Q: What does rVV10 give for Sc$_{2}$H$_{2}$ClBr$_{3}$ [P3m1]?
A: The volume is 19.0 Å³/atom.

Q: What does HISS give for Zn$_{2}$Pt$_{2}$La [P4/mmm]?
A: The volume is 19.6 Å³/atom.

Task: estimate the PBEsol result for Pb$_{2}$MgSSe$_{2}$ [P$\bar{3}$m1].
Answer: volume 24.8 Å³/atom

Q: What does r2SCAN give for SnNa$_{2}$Cl$_{5}$F [Cm]?
A: The volume is 23.5 Å³/atom.

Task: estimate the PET-MAD-S 1.6+D3(BJ) (machine-learned potential) result for Ca2In2S5 [P-3m1].
Answer: volume 24.9 Å³/atom

Q: What does PET-OMat-S (machine-learned potential) give for AlOsCl$_{6}$ [R$\bar{3}$m] (remark: not the ground state)?
A: The volume is 36.7 Å³/atom.

Q: What does optB88-vdW give for PdRuSc$_{2}$ [P4/mmm]?
A: The volume is 17.1 Å³/atom.

Task: estimate the HSE06 result for In$_{2}$YKI$_{5}$Cl [P1].
Answer: volume 45.7 Å³/atom

Task: estimate the PBEsol result for ordered Cu$_{2}$ZrSe$_{1.5}$S$_{1.5}$ [Cm].
Answer: volume 19.3 Å³/atom

Q: What does r2SCAN give for CuMgCsSe$_{2}$ [Cmme]?
A: The volume is 29.0 Å³/atom.

Task: estimate the r2SCAN result for wurtzite magnesium telluride [P6$_{3}$mc] (-1.5% (0001) biaxial strain).
Answer: volume 33.1 Å³/atom
In the lab, unstrained MgTe (P63mc) shows a volume of 32.42 Å³/atom (diffraction).

Q: What does MACE-MPA-0 (machine-learned potential) give for RhVSb [F$\bar{4}$3m]?
A: The volume is 18.8 Å³/atom.

Q: What does PET-MAD-S 1.6 (machine-learned potential) give for In$_{2}$PdBa [Cmcm]?
A: The volume is 28.0 Å³/atom.

Task: estimate the MACE-MPA-0 (machine-learned potential) result for Rb2KAu3Bi2 [R-3m, no. 166] (at 2 GPa).
Answer: volume 31.8 Å³/atom

Task: estimate the r2SCAN result for AgAlS2 [R-3m] (-1% biaxial strain in the (0001) plane).
Answer: volume 19.2 Å³/atom
When unstrained AgAlS2 (P3m1) is measured, the volume is 18.14 Å³/atom (diffraction).

Task: estimate the HSE06 result for Sc$_{3}$Na$_{2}$RbS$_{6}$ [Cm].
Answer: volume 22.1 Å³/atom